Calculated properties

Formula & Space group & System & experimental value & Method & Remark & Result \\
\hline
BBaLaS$_4$ & C2/m & - & - & PBEsol & - & hole effective mass (harmonic mean over directions) 0.755 m_0; G$_H$ 23.46 GPa; VRH-averaged elastic modulus E 60.38 GPa; ν$_H$ 0.287; longitudinal acoustic velocity (polycrystalline average) 4.328 km/s \\
Hf$_2$NiRu & P4/mmm & constrained to the Hf$_2$RuRh lattice & - & LDA & - & electronic density of states near the Fermi level (within about 0.2 eV) 0.703 states/eV per atom; Fermi velocity averaged over the Fermi surface 3.925 10⁵ m/s \\
orthorhombic Au$_{4}$Sc$_{2}$HgAgSi$_{4}$ & Imm2 & - & - & rMS-RPBEl & - & electronic density of states near the Fermi level (within about 0.4 eV) 0.346 states/eV per atom \\
MgTe$_3$Zn$_2$ & Cmc2$_1$ & - & - & PBEsol & - & largest normal-mode wavenumber at the simulation cell's Brillouin-zone center 247.8 cm-1; energy of mixing ΔE$_{mix}$ (reference states: ZnTe and MgTe, both in space group P63mc) 9.794 meV atom⁻¹ \\
Ba4SnSiTe8 & Pm & - & - & r2SCAN+rVV10 & - & atomic volume 38.4 Å³/atom \\
orthorhombic GeNi & Pnma & (010)-plane biaxial strain: +1.6% & - & HSE06 & doubtful: the k-mesh, or the interpolation on it, may be too coarse & electronic density of states near the Fermi level (within about 0.2 eV) 0.205 states/eV per atom; mean biaxial stress (tension positive) 1.779 GPa \\
rhombohedral Bi$_2$Te$_3$ & R$\bar{3}$m & -3% [11$\bar{2}$0] uniaxial strain & unstrained Bi2Te3 (R-3m): volume 33.95 Å³/atom (diffraction) & rev-vdW-DF2 & - & atomic volume 35.7 Å³/atom \\
I$_2$NaTl & R3m & - & - & r2SCAN+SOC & - & atomic volume 39.2 Å³/atom \\
CdCl$_6$Na$_2$Pb & R3 & +1.5% strain along [1$\bar{1}$00], no Poisson relaxation & - & PBEsol & - & lowest optical phonon frequency at Γ (imaginary shown as negative) 60.02 cm-1; orientationally averaged electronic relative permittivity ε$_r$,∞ 3.487; direction-averaged n(0) 1.867 \\
NiPdV$_4$ & P2/m & - & - & optB88-vdW & - & electronic density of states near the Fermi level (within about 0.4 eV) 1.056 states/eV per atom \\
Ca$_2$PdPt & Fm$\bar{3}$m & - & - & r2SCAN & - & ν$_H$ 0.347; longitudinal acoustic velocity (polycrystalline average) 3.712 km/s; transverse wave speed c$_T$ in a polycrystalline solid 1.796 km/s; Debye temperature from elastic wave velocities 217.3 K \\
chalcopyrite AgGaSe$_2$ & I$\bar{4}$2d & +1.6% [110] uniaxial strain & unstrained AgGaSe2 (I-42d): volume 24.26 Å³/atom (diffraction) & PET-OMAD-S+D3(BJ) (machine-learned potential) & - & atomic volume 23.6 Å³/atom \\
BaIrAsO6 & P312 & - & - & HSE06 & - & calculated energy band gap 1.67 eV \\
AuBiOTe & Cmme & - & - & MACE-MPA-0 (machine-learned potential) & without LO-TO splitting & top zone-centre optical mode 373 cm-1 \\
NNbV$_2$ & C2/m & - & - & r2SCAN+SOC & - & ΔH$_f$ -0.83 eV/atom \\
CuLa$_2$LiO$_2$Te$_2$ & P$\bar{4}$m2 & - & - & r2SCAN & - & hole effective mass (harmonic mean over directions) 0.529 m_0 \\
ordered WTaSi$_{3.5}$Ge$_{0.5}$ & I4mm & - & - & r2SCAN+SOC & - & electronic density of states near the Fermi level (within about 0.4 eV) 0.208 states/eV per atom \\
LaScCu2O4 & P-3m1 & - & - & MACE-MPA-0+D3(BJ) (machine-learned potential) & - & atomic volume 15.5 Å³/atom \\
Ga2TeSe & R3m & +3% biaxial strain in the (0001) plane, other dimensions held & - & optB88-vdW & - & strain energy E$_s$ 13.55 meV atom⁻¹; mean biaxial stress (tension positive) 2.354 GPa \\
F$_4$MgRbTl & I4mm & (001)-plane biaxial strain: -1.2% & - & PBEsol & - & strain energy E$_s$ 1.484 meV atom⁻¹; mean biaxial stress (tension positive) -1.254 GPa \\
TiNiGe & Pnma & - & - & TM & - & atomic volume 13.6 Å³/atom \\
RuPt & P4/mmm & +1.8% shear strain between [100] and [001] & - & r2SCAN & - & electronic density of states near the Fermi level (within about 0.2 eV) 1.323 states/eV per atom; Fermi velocity averaged over the Fermi surface 4.903 10⁵ m/s; strain energy E$_s$ 3.208 meV atom⁻¹; shear stress 3.884 GPa \\
HgP$_2$ & Pna2$_1$ & +1.5% strain along [001], no Poisson relaxation & - & PBEsol & doubtful & orientationally averaged electronic relative permittivity ε$_r$,∞ 13.30; direction-averaged n(0) 3.647 \\
PdSr & Cmcm & - & - & r2SCAN & - & atomic volume 27.1 Å³/atom \\
tetragonal AgTl2AsTe2 & No. 119 & - & - & PBEsol & - & electronic density of states near the Fermi level (within about 0.2 eV) 0.156 states/eV per atom; G$_H$ 13.43 GPa; VRH-averaged elastic modulus E 36.44 GPa; c$_{11}$ 61.76 GPa; c$_{12}$ 28.38 GPa; c$_{13}$ 37.00 GPa \\
BaPtSiZn$_2$ & I4mm & - & - & PBEsol & - & ΔH$_f$ -0.50 eV/atom \\
InSc$_2$Te$_2$Y & P4mm & - & - & r2SCAN+rVV10 & doubtful: it includes the strain energy of another functional's geometry & energy of mixing ΔE$_{mix}$ (reference states: YScTe and InScTe, both in space group P4/nmm) 70.10 meV atom⁻¹ \\
Ta3Ru & Pm-3n & on the lattice of Mo3Ru & - & HSE06 & - & electronic density of states near the Fermi level (within about 0.2 eV) 0.439 states/eV per atom \\
LaSc2NO2 & P-3m1 & - & - & MACE-MPA-0 (machine-learned potential) & - & bulk elastic modulus 169 GPa \\
Fe$_2$Si$_2$Y & I4/mmm & - & a = 3.907, c = 9.927 Å (ThCr2Si2 type) & r2SCAN & - & a-axis lattice constant 3.955 Å; cell parameter along the c axis 9.430 Å; ρ$_{calc}$ 5.781 g/cm^3; mean nearest-neighbor separation 2.411 Å \\
InGa2AlSbP3 & Pm & - & - & r2SCAN0 & doubtful: it includes the strain energy of another functional's geometry & energy of mixing ΔE$_{mix}$ (reference states: Ga$_3$AlSbP$_3$ and In$_3$AlSbP$_3$, both in space group Pm) -7.531 meV atom⁻¹ \\
SrCuAgSnSSe3 & P1 & - & - & PBEsol & doubtful & orientationally averaged electronic relative permittivity ε$_r$,∞ 10.43; direction-averaged n(0) 3.230 \\